DFT (r2SCAN) gives CoFe4B2P (space group I4/mcm, #140) a V/N of 9.5 Å3/atom.
hybrid DFT (HSE06) gives Al12Sr8PoO24Se (space group P-43m, #215) a V/N of 17.9 Å3/atom.
r²SCAN+rVV10 gives TaSr3O6 (space group P2_1/c, #14) a V/N of 15.1 Å3/atom.
DFT (r2SCAN) predicts that VBO4 (space group I-4, #82) has a V/N of 14.0 Å3/atom.
r²SCAN+rVV10 gives spinel cadmium aluminum selenide a V/N of 22.6 Å3/atom. Experimentally, CdAl2Se4 (I-4) has a volume of 25.20 Å³/atom (diffraction).
hybrid DFT (HSE06) predicts that aluminium vanadate (AlVO4) (space group Cmcm, #63) has a V/N of 10.8 Å3/atom.
DFT (r2SCAN) gives Sm4BaSi3O12Se (space group P-6, #174) a V/N of 14.0 Å3/atom.
DFT (r2SCAN) gives RhCrAs (space group P-62m, #189) a V/N of 14.9 Å3/atom. Measurements on it find a volume of 14.58 Å³/atom (diffraction).
DFT (r2SCAN) predicts that MgAg2O4 (space group I4_1/a, #88) has a V/N of 11.4 Å3/atom.
r²SCAN+rVV10 predicts that SrCaO4 (space group C2/m, #12) has a V/N of 13.4 Å3/atom.
DFT (r2SCAN) gives AlCu6O8 (space group Immm, #71) a V/N of 12.0 Å3/atom.
DFT (r2SCAN) gives Fe5Zn4 (space group I4/mmm) a V/N of 12.5 Å3/atom.
DFT (r2SCAN) predicts that NiTa2P (space group P2_1/m, #11) has a V/N of 14.2 Å3/atom.
hybrid DFT (HSE06) gives double perovskite CrFeLa2O6 (space group P2_1/c, #14) a V/N of 11.9 Å3/atom.
DFT (r2SCAN) predicts that Zr2Co2Ga (space group Immm) has a V/N of 16.0 Å3/atom.
DFT (r2SCAN) predicts that zeta-Sn3Cu10 (space group P6_3/m, #176) has a V/N of 13.8 Å3/atom. In the lab, it shows a volume of 14.02 Å³/atom (diffraction).
DFT (r2SCAN) gives Nb21S8 (space group I4/m, #87) a V/N of 16.5 Å3/atom.
DFT (r2SCAN) gives Mn5Co3 (space group P4/mmm) a V/N of 12.2 Å3/atom.
DFT (r2SCAN) predicts that Ta11PdN12 (space group R32, #155) (nonmagnetic calculation) has a V/N of 10.8 Å3/atom.
DFT (r2SCAN) predicts that TiO(SO4) (space group Pnma) has a V/N of 13.7 Å3/atom. Experiment gives it a volume of 12.95 Å³/atom (298 K, diffraction).
r²SCAN+rVV10 predicts that strontium azide (Sr(N3)2) (space group P2_1/m, #11) has a V/N of 14.0 Å3/atom.
hybrid DFT (HSE06) gives GaAg2BS4 (space group I-4, #82) a V/N of 18.9 Å3/atom.
DFT (r2SCAN) gives Cd3Dy2 (space group Cmcm, #63) a V/N of 25.0 Å3/atom.
DFT (LDA) predicts that TiAlN2 (space group R-3m, #166) has a V/N of 8.6 Å3/atom.
DFT (r2SCAN) gives Hf2C (space group Fd-3m, #227) a V/N of 16.5 Å3/atom.
revTPSS predicts that AgCuTi4 (space group P4/mmm, #123) has a V/N of 15.8 Å3/atom.
DFT (r2SCAN) gives SmVO4 (space group I41/a) a V/N of 12.4 Å3/atom. In the lab, SmVO4 (I41/amd) shows a volume of 13.89 Å³/atom (diffraction).
DFT (r2SCAN) gives parakeldyshite (ZrNa2Si2O7) a V/N of 12.4 Å3/atom. Experiment gives it a volume of 12.61 Å³/atom (diffraction).
DFT (r2SCAN) gives Ca3AlO (space group Pm-3m) a V/N of 22.4 Å3/atom.
hybrid DFT (HSE06) gives Al8As7P (space group F-43m) a V/N of 22.6 Å3/atom.
DFT (r2SCAN) gives Al4SiC4 (space group P6_3mc, #186) a V/N of 11.2 Å3/atom. Experiment gives it a volume of 11.20 Å³/atom (298 K, diffraction).
DFT (r2SCAN) gives CuLa3GeSe7 (space group P6_3, #173) a V/N of 26.0 Å3/atom. When it is measured, the volume is 25.46 Å³/atom (diffraction).